Within DFT (r2SCAN), tetragonal SrLa5 (P4/mmm) is found to have a B_0 of 20 GPa.

Within r2SCAN+U, tetragonal GaV2O4 (I41/amd) is found to have a B_0 of 206 GPa.

Within DFT (r2SCAN), B2 FeCo (Pm-3m) is found to have a B_0 of 201 GPa. As measured, it has a bulk modulus of 188 GPa (300 K).

Within DFT (r2SCAN), rhombohedral Ti3IrSe6 (R-3) is found to have a B_0 of 79 GPa.